Q: What does PBE give for CrVO4-III?
A: The a is 5.585 Å, the lattice constant b is 8.355 Å, the unit cell dimension c is 6.103 Å, the mass density is 3.893 g/cc, the avg. NN distance rNN is 1.763 Å and the mean Cr–neighbor distance (6 nearest neighbors) is 1.992 Å.
Experimentally, CrVO4 (Cmcm) has a = 5.589, b = 8.252, c = 5.993 Å (on the paper's own axes).

Q: What does PBEsol give for germanium substituting for silicon (5-fold site) in tetragonal SrAuSi3 (I4mm, No. 107) (1-in-15 replacement)?
A: The energy of substitution is 0.10 eV.

Task: estimate the PBE result for a neutral rubidium vacancy in rhombohedral RbO3Cl (R3m, No. 160) (35-atom host supercell).
Answer: theoretical largest Eg near the Fermi energy 5.432 eV and theoretical E_LUMO − E_HOMO 0.000 eV

Q: What does PBEsol give for the rutile MgF2 (1 1 0) surface (P4_2/mnm, No. 136) (film thickness 9.8 Å)?
A: The VBM depth below vacuum is 8.78 eV.

Q: What does WC give for an ultrathin sheet of monoclinic Ge2SSe (P2_1/m, No. 11) (layer count 1)?
A: The electron band mass is 0.26 m_e.

Task: estimate the RPBE result for the beta-Si3N4 (0001) surface (film thickness 4.3 Å) (remark: doubtful: it includes the strain energy of another functional's geometry).
Answer: surface formation energy 2.64 J/m2
When Si3N4 (phase not stated) is measured, the mean surface energy is 1.8 J/m² (clean powder).

Task: estimate the PBE result for the (001) surface of rock-salt ZrN (Fm-3m) (6.9 Å film).
Answer: avg. NN distance rNN 2.233 Å, distance between the top and bottom atomic planes of the slab 4.741 Å and shortest interatomic distance d_min 2.161 Å

Task: estimate the PBEsol result for Sn substituting for In (site 3 of 3) in In3AlPAs3 (P3m1) (1 in 12).
Answer: energy of substitution 0.86 eV

Q: What does optB88-vdW give for the orthorhombic HfTiSi4 (0 1 0) surface (Amm2, No. 38) (film thickness 7.2 Å)?
A: The work function φ is 4.42 eV.

Q: What does revPBE give for zinc substituting for indium in orthorhombic HInO2 (Pmn2_1, No. 31) (1-in-8 replacement)?
A: The theoretical largest Eg near the Fermi energy is 1.742 eV and the theoretical E_LUMO − E_HOMO is 0.000 eV.
Experimentally, HInO2 (Pmn21) has an optical gap of 3.7 eV (at an unstated temperature, by diffuse reflectance, on a powder).

Task: estimate the r2SCAN+D3(BJ) result for a neutral Zn interstitial in Mg2ZnS3 (Immm) (30-atom cell, from the pure elements) (remark: doubtful: it includes the strain energy of another functional's geometry).
Answer: ΔEf 2.29 eV

Task: estimate the r²SCAN result for the (001) surface of rock-salt HfN (Fm-3m) (4.5 Å film).
Answer: surface formation energy 1.68 J/m2

Q: What does PBEsol+D3(BJ) give for InGaO3 (R32) (remark: doubtful: it includes the strain energy of another functional's geometry)?
A: The heat of formation is -1.81 eV per atom.

Q: What does MACE-MPA-0 (machine-learned potential) give for the tetragonal CdZn2S3 (1 0 0) surface (I-4m2, No. 119) (film thickness 5.9 Å)?
A: The surface formation energy is 0.43 J/m2.

Q: What does r²SCAN give for cadmium substituting for indium (site 2 of 3) in monoclinic In3GaP3As (Cm, No. 8) (1-in-12 replacement)?
A: The energy of substitution is 1.07 eV.

Q: What does PBE give for trigonal AuCu3Sn4 (P-3m1, No. 164)?
A: The near-Fermi-level density of states (DOS, window half-width ≈ 0.4 eV) is 0.329 states/eV per atom.

Q: What does PBE+D3(BJ) give for a sheet of LiOH?
A: The electron affinity χ is 0.59 eV.

Task: estimate the LDA result for hexagonal ThRhAl (P-62m, No. 189).
Answer: near-Fermi-level density of states (DOS, window half-width ≈ 0.2 eV) 0.646 states/eV per atom

Q: What does PBE+D3(BJ) give for a sheet of 3R-MoSSe (R3m) (1 layer) (remark: doubtful)?
A: The VBM depth below vacuum is 6.01 eV.

Q: What does TPSS give for an ultrathin sheet of rhombohedral GeBiSbTe4 (R3m, No. 160) (layer count 1) (remark: doubtful)?
A: The VBM depth below vacuum is 5.01 eV.

Q: What does LDA give for As substituting for S (site 1 of 4) in NbW2MoS8 (P-6m2) (1 in 24) (remark: doubtful: it includes the strain energy of another functional's geometry)?
A: The energy of substitution is 2.22 eV.

Task: estimate the r²SCAN result for CrB-type CaSi (Cmcm, No. 63).
Answer: near-Fermi-level density of states (DOS, window half-width ≈ 0.4 eV) 0.354 states/eV per atom

Q: What does WC give for tetragonal Mn2As (P4/nmm, No. 129)?
A: The magnetic moment is 1.66 μB per atom.

Task: estimate the PBE result for YIrCoSi2 (I-4m2).
Answer: volume per atom 15.7 Å³ per atom

Q: What does HSEsol give for rhombohedral GeSi9 (R3m, No. 160)?
A: The theoretical largest Eg near the Fermi energy is 1.062 eV and the theoretical E_LUMO − E_HOMO is 1.062 eV.

Q: What does PET-OMat-S (machine-learned potential) give for a sheet of alpha-GeSe (Pnma) (1 layer) (remark: doubtful: it includes the strain energy of another functional's geometry)?
A: The heat of formation is -0.21 eV per atom.

Task: estimate the LDA result for the (11-20) surface of Zn2AsBr (R3m) (6.1 Å film).
Answer: surface formation energy 0.37 J/m2

Q: What does PET-OMat-S (machine-learned potential) give for a neutral oxygen vacancy (site 1 of 3) in triclinic Ga2O3 (P-1, No. 2) (Ga-rich limit, 30-atom supercell)?
A: The ΔEf is 0.80 eV.

Q: What does LDA give for the (0001) surface of 4H-Ag (P63/mmc) (11.7 Å film) (remark: doubtful: the k-mesh, or the interpolation on it, may be too coarse)?
A: The work function φ is 4.87 eV.
When Ag (Fm-3m) is measured, the work function is 4.5 eV (approximate value).

Q: What does PBEsol give for a neutral oxygen interstitial in rhombohedral InCu3O2 (R-3m, No. 166) (24-atom cell, chemical potentials of the pure elements)?
A: The ΔEf is -1.19 eV.

Task: estimate the r²SCAN result for orthorhombic Ca2PbO4 (Pbam, No. 55).
Answer: heat of formation -2.40 eV per atom

Task: estimate the PBEsol result for the trigonal Nb2C (10-10) surface (P-3m1, No. 164) (film thickness 5.4 Å).
Answer: work function φ 3.43 eV